Calculated properties

Ni2Mo3O8 (space group P6_3mc) / PBEsol / unit cell dimension a: 5.725 angstrom / lattice parameter c: 9.688 angstrom [lab value: a = 5.757, c = 9.88 Å (300 K, powder diffraction)]
Ba3InS4Cl (space group I4/mcm), on the r2SCAN+rVV10 structure / QSGW with the vertex / computed minimum direct energy gap: 5.03 eV
spinel ZnCo2O4 / revTPSS / atomic volume: 9.5 Å3/atom
Rb4Ge(P2S6)2 (space group C2/c) / revPBE (remark: it relaxed far from the starting structure) / atomic volume: 35.9 Å3/atom [lab value: volume 27.35 Å³/atom (293 K, diffraction)]
Ti2InC MAX phase / RPBE / stiffness matrix element C33: 227 GPa / stiffness matrix element C44: 79.7 GPa / stiffness matrix element C66: 104 GPa
monoclinic MoO2 / LAK / E_form: -2.17 eV/atom [lab value: formation enthalpy -588.9 kJ/mol (298 K)]
AlB2-type NbB2 (space group P6/mmm) / vdW-DF3-opt2 / E_form: -0.74 eV/atom [lab value: formation enthalpy -246.9 kJ/mol (hexagonal)]
cubic CeO2 / BEEF-vdW / stiffness matrix element C33: 309 GPa / stiffness matrix element C44: 42.2 GPa / stiffness matrix element C66: 42.2 GPa [lab value: C44 60 GPa (fluorite, single crystal, 298 K)]
Tl2TeBr6 (space group P4/mnc) / OFR2 / E_form: -0.63 eV/atom
HgTe (space group F-43m) / r2SCANh / G (polycrystalline average): 14.8 GPa / orientation-averaged Young's modulus: 39.7 GPa / Poisson's ratio (polycrystalline average): 0.342 / stiffness matrix element C11: 53.1 GPa / stiffness matrix element C12: 36.4 GPa / stiffness matrix element C13: 36.4 GPa [lab value: shear modulus 14.6 GPa (290 K, Hill average from single-crystal stiffnesses), Young's modulus 39.4 GPa (290 K, Hill average from single-crystal stiffnesses), Poisson's ratio 0.344 (isotropic average of measured elastic constants), C11 53.61 GPa (sphalerite, 300 K), C12 38.1 GPa (zincblende, 290 K)]
B3 AlAs / PBEsol / stiffness matrix element C33: 108 GPa / stiffness matrix element C44: 51.5 GPa / stiffness matrix element C66: 51.5 GPa [lab value: C44 57.2 GPa (zinc blende, 300 K)]
NaCl-type LuN / HSE06+D3 / computed minimum direct energy gap: 1.51 eV [lab value: smallest direct gap 1.55 eV (optical absorption edge)]
zinc-blende CdTe, based on the r²SCAN-rVV10 crystal structure / GLLB-SC / computed bandgap energy: 1.41 eV [lab value: band gap 1.49 eV (zincblende, 298 K, direct)]
rutile TiO2 (space group P4_2/mnm) / optB86b-vdW / unit cell dimension a: 4.611 angstrom / lattice parameter c: 2.955 angstrom [lab value: a = 4.594 Å (rutile)]
rock-salt BaSe (space group Fm-3m) / LAK / unit cell dimension a: 6.714 angstrom [lab value: a = 6.6 Å (cubic, 298 K)]
RbTi2(PO4)3 (space group R-3c) / r2SCAN+rVV10 / E_form: -2.83 eV/atom